Computed values

PET-OMat-S (machine-learned potential) run on ZrNiSi (P6_3mc, #186) finished: mean atomic volume = 15.3 Å³ per atom
DFT (r2SCAN) run on Ba2CdSe2F2 (P-4m2) finished: mean atomic volume = 25.1 Å³ per atom
DFT-LDA run on Cs4TlI4Cl (I4, #79), +0.8% uniaxial strain along [100] finished: mean atomic volume = 47.9 Å³ per atom
PBEsol+D3 run on ordered Cd0.2Zn0.8S (R3m, #160) finished: mean atomic volume = 20.0 Å³ per atom
SevenNet-l3i5 (machine-learned potential) run on Ru3Zn2Si (P2/m, #10) finished: mean atomic volume = 13.7 Å³ per atom
DFT (r2SCAN) run on cubic BTO finished: mean atomic volume = 12.7 Å³ per atom [experimental value: volume = 12.86 Å³/atom (diffraction)]
r2SCAN+SOC run on In4Al2PSb5 (P3m1, #156), -3% biaxial strain in the (0001) plane finished: mean atomic volume = 30.2 Å³ per atom
hybrid DFT (HSE06) run on Cd3SeSTe (C222_1, #20) finished: mean atomic volume = 29.7 Å³ per atom
MACE-MPA-0 (machine-learned potential) run on AgCu8 (I4/mmm, #139) finished: mean atomic volume = 12.7 Å³ per atom
DFT (r2SCAN) run on In3N2P (P3m1), +3% uniaxial strain along [11-20] finished: mean atomic volume = 18.8 Å³ per atom
DFT (r2SCAN) run on ordered Rb0.5K0.5SbF4 (C2, #5) finished: mean atomic volume = 18.8 Å³ per atom
SevenNet-l3i5+D3(BJ) (machine-learned potential) run on BiTeF (P6_3mc, #186) finished: mean atomic volume = 26.4 Å³ per atom
DFT (PBEsol) run on aluminum nitride (P4_2/mnm, #136), -3% uniaxial strain along [110] finished: mean atomic volume = 10.7 Å³ per atom [experimental value: unstrained AlN (P63mc): volume = 10.43 Å³/atom (diffraction)]
DFT (r2SCAN) run on Ta2NbWRu2 (Cmmm) finished: mean atomic volume = 16.1 Å³ per atom
hybrid DFT (HSE06) run on HfNb3S6 (R-3) finished: mean atomic volume = 21.1 Å³ per atom
SCAN+rVV10 run on AlSb (P42/mnm), -0.5% uniaxial strain along [110] finished: mean atomic volume = 30.7 Å³ per atom [experimental value: unstrained AlSb (F-43m): volume = 28.86 Å³/atom (diffraction)]
DFT (PBEsol) run on Sn5PbS2Se4 (C2/m) finished: mean atomic volume = 25.7 Å³ per atom
DFT-LDA run on Mo2SSe2Te (Pm), +1% biaxial strain in the (001) plane finished: mean atomic volume = 20.2 Å³ per atom
MS1 run on BaIrPdO6 (P312, #149) finished: mean atomic volume = 15.3 Å³ per atom
hybrid DFT (HSE06) run on Sr2SnO4 (Cmce), -2% biaxial strain in the (100) plane finished: mean atomic volume = 14.5 Å³ per atom
DFT (r2SCAN) run on Mg6NiPtPd4 (I4/mmm, #139), -1.6% uniaxial strain along [001] finished: mean atomic volume = 15.3 Å³ per atom
mBEEF run on LiLaSTe (P3m1, #156) finished: mean atomic volume = 29.4 Å³ per atom
PET-OMAD-S (machine-learned potential) run on Ti2RuZn (P4/mmm, #123), -1% uniaxial strain along [001] finished: mean atomic volume = 14.5 Å³ per atom
CHGNet 0.3.0 (machine-learned potential) run on NaZn2GaO4 (I-42m, #121), -1% biaxial strain in the (110) plane finished: mean atomic volume = 12.7 Å³ per atom